{"compound": "O4 Pb1 Si1", "space_group": "No. 141", "method": "DFT-r2SCAN", "volume [Å3/atom]": 11.6}
{"compound": "K1 Mo3 O9", "space_group": "No. 8", "method": "r2SCAN+rVV10", "volume [Å3/atom]": 11.7, "expt.": "K1 Mo3 O9 (C2/m): volume = 13.59 Å³/atom (diffraction)"}
{"compound": "Cu2 O5 S2 Sc2 Sr3", "space_group": "No. 139", "method": "DFT-r2SCAN", "mass per unit volume [g/cm³]": 4.83, "E_compound − E_competing phases [meV atom⁻¹]": 46, "cohesive energy (E_coh) [eV/atom]": 5.61}
{"compound": "strontium iodide", "space_group": "No. 62", "method": "r2SCAN+rVV10", "volume [Å3/atom]": 42.3, "expt.": "volume = 42.38 Å³/atom (diffraction)"}
{"compound": "Fe1 Li1 Mn2 O6", "space_group": "No. 146", "method": "r2SCAN+U", "ΔEf [eV/atom]": -1.86}
{"compound": "Cs2 H4 Pd1", "space_group": "No. 136", "method": "r2SCAN+rVV10", "maximum Brillouin figure of merit n⁷p²/(ρv) [10⁻⁹ m² s/kg]": 278.6, "pressure derivative of the average refractive index (dn/dP) [10⁻³ per GPa]": 39.29, "stress-optical constant C_max [per TPa]": 15.7, "highest AO figure of merit for longitudinal acoustic waves [10⁻¹⁵ s³/kg]": 35.77}
{"compound": "Al2 Ni2 Ru1", "space_group": "No. 139", "method": "DFT-r2SCAN", "ΔEf [eV/atom]": -0.53}
{"compound": "As2 Mg1 Mn2", "space_group": "No. 164", "method": "r2SCAN+rVV10", "site magnetic moment (max.) [Bohr magnetons]": 3.97, "μ_0M_s [T]": 0.00, "min(E_non-FM) − EFM [meV per magnetic atom]": -355}
{"compound": "Ge2 Rh2 Sr3", "space_group": "No. 139", "method": "DFT-r2SCAN", "calculated energy band gap [eV]": 0.00}
{"compound": "Mg2 P2 Pb1", "space_group": "No. 164", "method": "DFT-r2SCAN", "ΔEf [eV/atom]": -0.53}
{"compound": "C15 YIr₂", "space_group": "No. 227", "method": "DFT-r2SCAN", "√⟨v_F²⟩ [10⁵ m/s]": 2.80}
{"compound": "NaCd2SbTe", "space_group": "P3m1", "method": "DFT-r2SCAN", "mass per unit volume [g/cm³]": 5.43, "E_compound − E_competing phases [meV atom⁻¹]": -5, "cohesive energy (E_coh) [eV/atom]": 2.11}
{"compound": "Li1 Sn1", "space_group": "No. 123", "method": "DFT-r2SCAN", "resistivity ρ at 300 K [μΩ-cm]": 8.6, "expt.": "Li1 Sn1 (P2/m): resistivity = 30.1 μΩ cm (323 K, electrical conductivity)"}
{"compound": "B6 Ce1 Co6 Ni6", "space_group": "No. 166", "method": "the free ion's multiplets", "effective magnetic moment of the free f ion at 300 K [Bohr magnetons]": 2.6}
{"compound": "KBCN", "space_group": "Cc", "method": "r2SCAN+rVV10", "ΔEf [eV/atom]": -0.13}
{"compound": "Ag2 Ge1 Mg1 Se4", "space_group": "No. 121", "method": "DFT-r2SCAN", "ΔEf [eV/atom]": -0.53}
{"compound": "alpha-aluminum oxyhydroxide", "method": "DFT-r2SCAN", "mass per unit volume [g/cm³]": 3.38, "E_compound − E_competing phases [meV atom⁻¹]": -22, "cohesive energy (E_coh) [eV/atom]": 5.40, "expt.": "density = 3.44 g/cm³ (diaspore, single crystal)"}
{"compound": "Co2 Ge4 Nb1 Y1", "space_group": "No. 71", "method": "DFT-r2SCAN", "magnetic moment [μB per atom]": 0.00}
{"compound": "Pt4 S3 Se1", "space_group": "No. 121", "system": "temperature: 300", "method": "Boltzmann equation in PET-MAD, on a structure that the potential relaxed and DFT didn't", "average κL at 300 K (MLIP, BTE) [W m⁻¹ K⁻¹]": 47.42, "largest eigenvalue of the κl tensor at 300 K (MLIP + BTE) [W m⁻¹ K⁻¹]": 52.15, "lattice contribution to the thermal conductivity at 300 K, minimized over direction (Boltzmann equation, ML interatomic potential) [W m⁻¹ K⁻¹]": 37.97, "MLIP-based Boltzmann-transport lattice thermal conductivity anisotropy (highest/lowest direction) at 300 K": 1.37, "direction-averaged LTC in the isotopically pure limit at 300 K (MLP-based phonon BTE) [W m⁻¹ K⁻¹]": 48.57, "mean ratio of phonon linewidth to phonon frequency at 300 K from the Boltzmann equation with MLIP force constants [%]": 0.3}
{"compound": "LaAlPb", "space_group": "I41md", "method": "DFT-r2SCAN", "E_compound − E_competing phases [meV atom⁻¹]": 107, "N(EF) [per eV per atom]": 0.29}
{"compound": "Ge2 In1 Yb2", "space_group": "No. 127", "method": "a learned potential, quasi-harmonic to first order, on a structure that the potential relaxed and DFT didn't", "mean linear thermal expansivity at 300 K calculated with a machine-learned force field (MLFF) [ppm/K]": 21.4, "Grüneisen parameter γ at 300 K (MLIP)": 1.79, "(∂P/∂T)_V at 300 K from a machine-learned interatomic potential [MPa/K]": 3.25, "linear thermal expansion coefficient along the a axis at 300 K from a machine-learning potential [ppm/K]": 22.1, "MLIP-predicted axial thermal expansion coefficient αb at 300 K [ppm/K]": 22.1, "MLIP-predicted c-axis CTE at 300 K [ppm/K]": 20.2}
{"compound": "I1 Rh1 Te1", "space_group": "No. 12", "method": "r2SCAN+rVV10, averaged at 300 K", "mean hole effective mass mh* [mₑ]": 1.30}
{"compound": "O13 S4 Sr1", "space_group": "No. 15", "method": "r2SCAN+rVV10", "mass per unit volume [g/cm³]": 2.74, "E_compound − E_competing phases [meV atom⁻¹]": 27, "cohesive energy (E_coh) [eV/atom]": 4.47}
{"compound": "Ca3 La2 Se4 Zn5", "space_group": "No. 166", "method": "DFT-r2SCAN", "transport spin polarization (negative if minority spins dominate) [%]": 0.0, "smallest unscreened plasma frequency for any polarisation direction [eV]": 0.34, "plasma frequency maximized over polarization directions [eV]": 2.29, "resistivity scaling figure of merit ρ0 × λ [10⁻¹⁶ Ω m²]": 43.8, "product of bulk resistivity and mean free path along the most favourable axis [10⁻¹⁶ Ω m²]": 29.8, "resistivity–mean free path product along the least favorable axis [10⁻¹⁶ Ω m²]": 796.7}